Calculated properties

- Ti2TaGe3 [P2/c]: PET-OMat-S (machine-learned potential) average volume per atom 16.9 A^3/atom
- ordered CdTe0.5Se0.5 [P-4m2]: GGA-PBE average volume per atom 32.9 A^3/atom
- cubic PbZrO3: MACE-MPA-0 (machine-learned potential) average volume per atom 14.9 A^3/atom [measured: PbZrO3 (Pbam): volume = 14.25 Å³/atom (300 K, diffraction)]
- GeSnSSe [R3m]: GGA-PBEsol (remark: doubtful: it relaxed to a cell whose proportions differ from the given one's by over 8%) average volume per atom 22.8 A^3/atom
- Ta2NbCN2 [Amm2]: MACE-MPA-0 (machine-learned potential) average volume per atom 11.6 A^3/atom
- wurtzite AlAs: GGA-PBEsol average volume per atom 23.5 A^3/atom [measured: AlAs (F-43m): volume = 22.67 Å³/atom (diffraction)]
- Na2BrF [P4/mmm]: r²SCAN average volume per atom 20.5 A^3/atom
- lithium niobate-type ZnGeO3: GGA-PBEsol average volume per atom 9.6 A^3/atom
- Li9BiSb2 [Immm]: GGA-PBEsol average volume per atom 17.5 A^3/atom
- ordered AlP0.2As0.8 [I-4m2]: GGA-PBEsol average volume per atom 22.4 A^3/atom
- TiSb2 [I4/mcm]: GGA-PBEsol average volume per atom 21.0 A^3/atom [measured: volume = 21.42 Å³/atom (293 K, diffraction)]
- ordered CaI1.25Br0.75 [Cm]: r²SCAN average volume per atom 38.8 A^3/atom